{"compound": "Co3IrSi4", "space_group": "#146", "system": "ε_[0001] = -1%, uniaxial", "method": "GGA-PBE", "volume per atom [Å³ per atom]": 11.6}
{"compound": "ordered WS0.5Se1.5", "space_group": "#12", "method": "SCAN", "orientationally averaged effective hole mass (harmonic average) [mₑ]": 0.837}
{"compound": "cubic ZnTe", "system": "external pressure of 4 GPa", "method": "Stillinger-Weber (force field)", "volume per atom [Å³ per atom]": 26.6, "experiment": "ZnTe (F-43m) at ambient pressure: volume = 28.22 Å³/atom (diffraction)"}
{"compound": "In6NP3Sb2", "space_group": "#156", "system": "ε_[1-100] = -2.4%, uniaxial", "method": "r²SCAN", "remark": "doubtful: the k-mesh, or the interpolation on it, may be too coarse", "electronic density of states near the Fermi level (within about 0.4 eV) [states/eV per atom]": 0.074}
{"compound": "ordered Sn0.5Si0.5O2", "space_group": "#20", "method": "r²SCAN", "calculated band gap Eg [eV]": 3.63}
{"compound": "ordered In0.5Ga0.5As", "space_group": "#115", "system": "in the unit cell of InGaSb2", "method": "r²SCAN", "calculated band gap Eg [eV]": 0.00, "experiment": "In0.5Ga0.5As (alloy, F-43m): band gap = 0.72 eV (polycrystal, 300 K, direct, n = 5e16 to 2.5e18 cm-3, photoconductivity)"}
{"compound": "WRuO5", "space_group": "#107", "method": "LAK", "remark": "doubtful: it includes the strain energy of another functional's geometry", "E_f [eV per atom]": -1.57}
{"compound": "α-Ge3N4", "method": "LAK", "remark": "doubtful", "orientationally averaged effective hole mass (harmonic average) [mₑ]": 1.447}